Computed values

Q: What does r²SCAN give for LuMoO₄ (space group I4₁/a) (window: 120 400)?
A: The highest Γ-point phonon frequency without LO–TO splitting is 811 cm-1.

Task: estimate the r2SCAN+rVV10 result for calcite-type CO₃Zn.
Answer: highest Γ-point phonon frequency without LO–TO splitting 1420 cm-1, dominant Raman peak position (120–400 cm⁻¹ window) 313 cm-1, absolute Raman efficiency of the dominant line in the 120–400 cm⁻¹ window 38.1 10⁻⁹ per cm and steradian, peak area of the strongest Raman mode in the 120–400 cm⁻¹ region normalized to the area of the entire spectrum 28 % and total Raman efficiency S_tot in the 120–400 cm⁻¹ window without LO lines 48.4 10⁻⁹ per cm and steradian
As measured, it has a highest zone-centre phonon of 1408 cm⁻¹ (powder, Raman).